Calculated properties

Task: estimate the r2SCAN meta-GGA result for Ge4SnS3Te2 in I4mm.
Answer: E_f -0.07 eV/atom

Q: What does DFT (PBEsol) give for rock salt NaI (+0.8% biaxial strain in the (110) plane)?
A: The mass density is 3.775 g/cm^3, the average nearest-neighbor distance ⟨dNN⟩ is 3.199 Å, the shortest Na–X distance (X in the first shell) is 3.199 Å, the distance from sodium to the furthest atom in its first coordination sphere is 3.222 Å and the out-of-plane strain ε⊥ for the (110) orientation is -0.626 %.
In the lab, unstrained NaI (cubic, Fm-3m) shows a density of 3.667 g/cm³ (298 K).

Task: estimate the DFT-LDA result for rock salt ZrN in Fm-3m.
Answer: mean atomic volume 11.6 Å3/atom
Experimentally, it has a volume of 11.99 Å³/atom (diffraction).

Task: estimate the DFT (PBEsol) result for K4ZnP2 in R-3m.
Answer: mean atomic volume 33.2 Å3/atom
Measurements on it find a volume of 34.53 Å³/atom (diffraction).

Q: What does HSE06@PBE give for Zn3SSeTe in P3m1 (+1.5% biaxial strain in the (0001) plane, other dimensions held)?
A: The calculated Eg (direct) is 1.076 eV.

Q: What does r2SCAN meta-GGA give for ScSr2NbO6 in P4/mmm?
A: The calculated Eg (direct) is 1.304 eV.

Q: What does PBE+U give for Na4V7NiO16 in Pm?
A: The magnetic moment is 0.39 μB/atom.

Task: estimate the DFT (PBEsol) result for ZrTa7C8 in I4/mmm (-1.2% biaxial strain in the (001) plane).
Answer: mean atomic volume 10.9 Å3/atom